Calculated properties

Crystal, Symmetry, Case, Theory, Remark, Result, lab value
AuCuSn2, -, "(10-10)-cut slab, about 8 Å thick", PBE+D3, -, WF 4.18 eV, -
hawleyite (CdS), -, "(110) surface, 16.8 Å film", vdW-DF-cx, -, E_vac − E_CBM 4.79 eV, CdS (P63mc): electron affinity = 4.5 eV (n-type)
(010) In3GaP2As2 surface, Cm, 8.3 Å film, MS2, -, ionization energy 5.28 eV, -
PtSTe, P3m1, -, r²SCAN, -, electronic DOS in a window of about ±0.4 eV centered on the Fermi energy 0.234 states/eV per atom, -
YSc2InN4, I-4m2, "neutral point defect V_Y, 32-atom cell", GGA-PBEsol, -, average outward breathing displacement of the defect's nearest neighbours 0.073 Å; maximum atomic displacement in the host lattice 0.120 Å, -
WMoSe4, C2/m, "isolated sheet, 3 layers", r2SCAN+rVV10, -, E_vac − E_CBM 4.04 eV, -
(11-20) CoAl2 surface, P-3m1, 5.5 Å film, GGA-PBEsol, -, magnetic moment per atom 0.29 μB/atom, -
(110) HfZrN2 surface, P4/mmm, 6.8 Å film, GGA-PBEsol, -, WF 2.32 eV, -
TaWN2, P3m1, "(11-20) surface, 7.6 Å film", r²SCAN, -, electronic DOS in a window of about ±0.2 eV centered on the Fermi energy 0.361 states/eV per atom, -
(100) YMnSi surface, P4/nmm, 7.7 Å film, GGA-PBEsol, -, surface formation energy 1.79 J m-2, -
Mg4ZnO5, C2/m, "point defect F_O (next to 4 Mg and 2 Zn), 20% F", GGA-PBE, -, calculated largest energy gap near the Fermi level 1.850 eV; calculated energy separation between the highest filled and lowest empty states 0.000 eV, -
(110) CoNiSi2 surface, Pmm2, 8.7 Å film, r²SCAN, doubtful: it includes the strain energy of another functional's geometry, surface formation energy 1.46 J m-2, -
BaZnOS, Cmcm, "point defect In_Zn, 25% In", WC, -, calculated largest energy gap near the Fermi level 1.329 eV; calculated energy separation between the highest filled and lowest empty states 0.000 eV, "undoped BaZnOS (Cmcm): optical gap = 3.9 eV (give or take 0.3, at an unstated temperature, by diffuse-reflectance spectroscopy)"
RuBr3, P63/mcm, "point defect S_Br, 1 in 18", PET-MAD-S 1.6 (machine-learned potential), doubtful: it includes the strain energy of another functional's geometry, substitution energy 0.43 eV, -
(010) PtPdGeSi surface, Pmc21, 12.3 Å film, SevenNet-l3i5 (machine-learned potential), -, surface formation energy 1.51 J m-2, -
Ga4Se3S, P3m1, "point defect Hg_Ga (site 1 of 4), 1 in 16", PBE+D3(BJ), -, lattice parameter a 3.767 Å; c-axis length 15.46 Å; average distance from the dopant site to its 4 nearest neighbors 2.615 Å; relative change in volume per atom -0.312 %, -
H-phase Ti2CS, -, "neutral point defect C_i, 32-atom cell", SCAN, -, electronic DOS in a window of about ±0.4 eV centered on the Fermi energy 0.332 states/eV per atom, -
InAlP2, Pmc21, -, HSE06@PBE, -, calculated bandgap 2.20 eV, "Al0.5In0.5P (alloy, F-43m): smallest direct gap = 2.69 eV (film, 5 K)"
(10-10) Re2N surface, P63/mmc, 7.4 Å film, GGA-PBE, -, WF 5.45 eV, -
TiMoS3Se, P3m1, "point defect Nb_Ti, 1 in 4", r2SCAN+D3(BJ), doubtful, electronic DOS in a window of about ±0.4 eV centered on the Fermi energy 0.263 states/eV per atom, -
(0001) LaAu3 surface, P63/mmc, 9.4 Å film, vdW-DF-cx, doubtful, electronic DOS in a window of about ±0.2 eV centered on the Fermi energy 0.407 states/eV per atom, -
MnFeNi2, I-4m2, -, MEAM (force field), -, bulk modulus B0 167 GPa, -
Li2HOI, Pnma, -, GGA-PBE, -, mean atomic volume 19.6 Å³/atom, volume = 19.12 Å³/atom (diffraction)
HfGeTi2O8, P3, "N substituting for O (next to 1 Hf and 1 Ti), 12.5% N", vdW-DF-C09, -, net spin magnetization integrated over the cell 1 μB; maximum local spin moment 0.718 μB, -